First-principles data

Within vdW-DF-C09, Pt2AuHg3 in P4/mmm (at 3 GPa) is found to have a volume per atom of 18 Å^3/atom.
Within optB88-vdW, cubic TiPtNiAl in F-43m is found to have a volume per atom of 14 Å^3/atom.
Pd4ZnCuAl2 in Cmmm was studied in PBEsol, where its volume per atom equals 14 Å^3/atom.
Within r²SCAN, CaSr3S4 in Cmmm is found to have a volume per atom of 26 Å^3/atom.
Within r²SCAN, trigonal Ba2ZnH6 in P-3m1 (-1.2% isotropic strain within the (0001) plane) is found to have a volume per atom of 13 Å^3/atom.
Within rev-vdW-DF2, β-GaS is found to have a volume per atom of 22 Å^3/atom. Experiment gives it a volume of 21.57 Å³/atom (diffraction).
monoclinic SrCaAl2Si2O8F2 in C2 was studied in r²SCAN, where its volume per atom equals 11 Å^3/atom.
Within r2SCAN+rVV10, Zr2ZnIn in P4/mmm is found to have a volume per atom of 20 Å^3/atom.
Within PET-OMat-S (machine-learned potential), orthorhombic La2TaNb3Co4 in C222 is found to have a volume per atom of 19 Å^3/atom.
trigonal AlBP2 in P3m1 ([1-100] axis strained uniaxially by +0.5%) was studied in r²SCAN, where its volume per atom equals 16 Å^3/atom.
Within r²SCAN, orthorhombic MoPt5 in Cmmm is found to have a volume per atom of 15 Å^3/atom.
Within MACE-MPA-0 (machine-learned potential), Ti3ReNi2 in P4/mmm (+3% uniaxial strain along [100]) is found to have a volume per atom of 14 Å^3/atom.